Simulation summary

## Cu1 Hf4 Pd1 in Cmmm, Zn at the Cu position, site fraction 1/6
r²SCAN results
a: 4.499 Å
b: 11.32 Å
lattice constant c: 4.489 Å
average nearest-neighbor distance at the 12-coordinate dopant site: 2.981 Å
relative change in mean atomic volume: 0.382 %

## Al3 In2 N5 in R3m
r²SCAN results
a: 3.256 Å
lattice constant c: 40.51 Å

## Bi1 N2 Sc4 Sn1 in P6̄m2, O at the N position, site fraction 1/8
r²SCAN results
a: 3.342 Å
lattice constant c: 14.31 Å
average nearest-neighbor distance at the 6-coordinate dopant site: 2.278 Å
relative change in mean atomic volume: -0.166 %

## As3 Ga1 In3 P1 in P3m1, Te at the As position (next to 3 Ga and 1 In), site fraction 1/12
r²SCAN results
a: 4.246 Å
lattice constant c: 13.83 Å
average nearest-neighbor distance at the 4-coordinate dopant site: 2.815 Å
relative change in mean atomic volume: 2.370 %

## Al3 Cu1 Ga4 La2 in P4̄m2
r²SCAN results
a: 4.339 Å
lattice constant c: 10.58 Å

## Cs2UBr6 in Fm-3m
GGA-PBEsol results
a: 11.01 Å
theoretical density: 4.901 g/cm³
avg. NN distance r_NN: 3.003 Å
mean bond length at the Cs site for 12-fold coordination: 3.891 Å
experiment: a = 11.07 Å (X-ray powder diffraction)

## Cr3Si-type Nb₃Si, Cd at the Si position, site fraction 1/8
r²SCAN results
a: 5.125 Å
average nearest-neighbor distance at the 12-coordinate dopant site: 2.955 Å
relative change in mean atomic volume: 1.583 %

## tetragonal palladium(II) sulfide, Br at the S position, site fraction 1/16
r²SCAN results
a: 6.512 Å
lattice constant c: 6.670 Å
average nearest-neighbor distance at the 4-coordinate dopant site: 2.504 Å
relative change in mean atomic volume: 1.711 %

## monoclinic tantalum ditelluride in C2/m, Bi at the Te position (site 3 of 3), site fraction 1/18
r²SCAN+D3(BJ) results
a: 14.87 Å
b: 3.640 Å
lattice constant c: 9.437 Å
average nearest-neighbor distance at the 3-coordinate dopant site: 2.896 Å
relative change in mean atomic volume: -0.284 %

## MgTi3O6, (11-20) film, about 8 Å thick (on the ordered crystal's own axes)
GGA-PBEsol results
a: 5.486 Å
b: 7.533 Å
avg. NN distance r_NN: 1.907 Å
thickness between the outermost atoms: 7.022 Å

## wurtzite-stannite Cu₂CdSiS₄, Rh at the Cu position, site fraction 1/8
r²SCAN results
a: 7.602 Å
b: 6.458 Å
lattice constant c: 6.268 Å
average nearest-neighbor distance at the 4-coordinate dopant site: 2.401 Å
relative change in mean atomic volume: 0.602 %

## Bi1 Lu1 O4 in C2/c, S at the O position (3-fold site), site fraction 1/16
HSE results
a: 7.592 Å
b: 11.27 Å
lattice constant c: 5.295 Å
average nearest-neighbor distance at the 3-coordinate dopant site: 2.543 Å
relative change in mean atomic volume: 5.235 %

## Al2 Gd1 Si2 in P3̄m1, Y at the Gd position, site fraction 1/6
GGA-PBEsol results
a: 4.173 Å
lattice constant c: 6.557 Å
average nearest-neighbor distance at the 6-coordinate dopant site: 2.939 Å
relative change in mean atomic volume: -0.161 %

## HfCo4Ag in F-43m, Al substituting for Co, 1 in 16
r²SCAN results
a: 6.853 Å
average nearest-neighbor distance at the 6-coordinate dopant site: 2.448 Å
relative change in mean atomic volume: 1.030 %

## Ge1 Ni5 S2 in I4/mmm, Br at the S position, site fraction 1/8
r²SCAN+rVV10 results
a: 3.553 Å
lattice constant c: 17.33 Å
average nearest-neighbor distance at the 4-coordinate dopant site: 2.416 Å

## Au4 Sb1 Sr1 in F4̄3m
r²SCAN results
a: 8.046 Å

## Pd1 Sc2 Zr1 in P4/mmm
r²SCAN results
a: 3.317 Å
lattice constant c: 7.542 Å
theoretical density: 5.755 g/cm³
avg. NN distance r_NN: 2.929 Å
minimum distance between any two atoms: 2.840 Å

## Ba2 Mo1 Nb1 O6 in Fm3̄m, Ga at the Mo position, site fraction 1/4
r²SCAN results
a: 8.170 Å
average nearest-neighbor distance at the 6-coordinate dopant site: 2.050 Å
relative change in mean atomic volume: -1.333 %

## Mo1 S7 Te1 W3 in P3m1
r²SCAN+D3(BJ) results
a: 3.209 Å
lattice constant c: 25.23 Å

## Al4 As3 Ga2 Sb3 in P3m1
r²SCAN results
a: 4.194 Å
lattice constant c: 20.55 Å

## La1 Se1 Te1 Tl1 in R3m
HSE results
a: 4.534 Å
lattice constant c: 23.81 Å
theoretical density: 6.461 g/cm³
avg. NN distance r_NN: 3.168 Å
minimum distance between any two atoms: 3.007 Å

## Ag4 Au3 Sn2 in C2/m
r²SCAN results
a: 9.604 Å
b: 4.181 Å
lattice constant c: 8.970 Å
theoretical density: 12.43 g/cm³
avg. NN distance r_NN: 2.931 Å
β angle of the conventional unit cell: 110.9 °

## Ge3 Pt6 Si1 in C2/m
r²SCAN results
a: 12.30 Å
b: 3.362 Å
lattice constant c: 7.659 Å

## C6 Nb2 Ta3 Ti1 in P1̄, Si at the C position (next to 2 Nb, 3 Ta and 1 Ti), site fraction 1/12
r²SCAN results
a: 3.196 Å
b: 5.521 Å
lattice constant c: 8.442 Å
average nearest-neighbor distance at the 6-coordinate dopant site: 2.409 Å
relative change in mean atomic volume: 4.232 %

## As4 In5 N1 in I4̄, Cd at the In position (next to 4 As), site fraction 1/20
r²SCAN results
a: 9.260 Å
lattice constant c: 5.897 Å
average nearest-neighbor distance at the 4-coordinate dopant site: 2.623 Å
relative change in mean atomic volume: -0.073 %

## F6 H1 Hg1 Li2 in C2/m
r²SCAN results
a: 5.582 Å
b: 8.557 Å
lattice constant c: 4.503 Å

## As1 Cs2 F5 in I4mm
r²SCAN results
a: 6.592 Å
lattice constant c: 8.292 Å
theoretical density: 4.016 g/cm³
avg. NN distance r_NN: 2.204 Å
minimum distance between any two atoms: 1.783 Å

## Cu4 Pd1 Ta1 in F4̄3m, W at the Ta position, site fraction 1/4
r²SCAN results
a: 6.732 Å
average nearest-neighbor distance at the 16-coordinate dopant site: 2.813 Å
relative change in mean atomic volume: -0.612 %

## H1 Mg1 Ra1 Sb1 in P3m1
HSE results
a: 4.805 Å
lattice constant c: 5.415 Å
theoretical density: 5.723 g/cm³
avg. NN distance r_NN: 2.363 Å
mean bond length at the Sb site for 3-fold coordination: 2.824 Å

## V3Mo2Pd in P4/mmm
r²SCAN results
a: 3.079 Å
lattice constant c: 9.080 Å
theoretical density: 8.706 g/cm³
avg. NN distance r_NN: 2.617 Å
minimum distance between any two atoms: 2.581 Å

## FeRhNi6 in P4/mmm, Ru substituting for Fe, 1 in 4
GGA-PBEsol results
a: 5.011 Å
lattice constant c: 3.524 Å
average nearest-neighbor distance at the 12-coordinate dopant site: 2.508 Å
relative change in mean atomic volume: 0.557 %

## Co1 Ir1 Si1 in P4/nmm, Ru at the Ir position, site fraction 1/8
r²SCAN results
a: 3.534 Å
lattice constant c: 5.832 Å
average nearest-neighbor distance at the 9-coordinate dopant site: 2.582 Å
relative change in mean atomic volume: -0.169 %